Computed values

compound & space group & case & measured & functional & V/N [Å³/atom] \\
\hline
Mg4ReN5 & I-4 & - & - & r2SCAN & 13.0 \\
Nb3Co3Be2P & P-6 & - & - & r2SCAN & 12.3 \\
Tl2HgTe4 & I-4 & - & - & r2SCAN+rVV10 & 35.8 \\
GaMgNi & #194 & no spin & - & r2SCAN & 14.4 \\
HgWO4 & C2/c & - & volume 13.47 Å³/atom (295 K, diffraction) & HSE06 & 14.0 \\
I$_{8}$PoTi & #5 & - & - & r2SCAN+rVV10 & 40.1 \\
nickel metaborate & #178 & - & - & r2SCAN+U & 7.9 \\
Al$_{2}$Ni$_{2}$O$_{5}$ & #12 & - & - & r2SCAN & 9.3 \\
CuF$_{6}$FeLi & #5 & - & - & r2SCAN+U & 10.6 \\
Li$_{12}$Mg$_{17}$ & #217 & - & - & r2SCAN & 20.7 \\
BeSiN2 & Pmc21 & - & BeSiN2 (Pna21): volume 8.36 Å³/atom (diffraction) & PBE & 8.4 \\
MgPt$_{2}$Zn & #139 & - & - & r2SCAN & 14.7 \\
(NS2Cl2)(BCl4) & Cm & - & - & r2SCAN+D4 & 24.1 \\
SbCN3 & R-3c & - & - & r2SCAN & 9.7 \\
magnesium selenite & #148 & - & - & r2SCAN+rVV10 & 13.0 \\
lead(II) iodide & #194 & - & PbI2 (R-3m): volume 41.84 Å³/atom (diffraction) & r2SCAN & 44.5 \\